First-principles data

crystal, symmetry, case, measured, theory, remark, result
Hf3ZrN4, Pm-3m, -, -, DFT-PBEsol, without LO-TO splitting, highest-frequency Γ mode without LO–TO splitting 528 cm-1
MoCoNiCu, I-4m2, -, -, DFT-PBEsol, without LO-TO splitting, highest-frequency Γ mode without LO–TO splitting 269 cm-1
Hg4TeS3, P-43m, -, -, DFT-PBEsol, -, ΔHf -0.14 eV per atom
WRuRhAl, P4mm, -, -, DFT-r2SCAN, -, ΔHf -0.50 eV per atom
La3YN, Pm-3m, -, -, MACE-MPA-0 (machine-learned potential), -, bulk modulus K 48 GPa
bcc tantalum metal, -, +0.75% equibiaxial strain in (001), unstrained Ta (Im-3m): volume 18.01 Å³/atom (diffraction), DFT-PBEsol, -, mean atomic volume 17.8 Å^3/atom
Ga2AlP3, I-4m2, -, -, GFN1-xTB (tight binding), -, mean atomic volume 22.1 Å^3/atom
WTiN, Pmn2_1, -, -, BLYP, -, ΔHf -0.90 eV per atom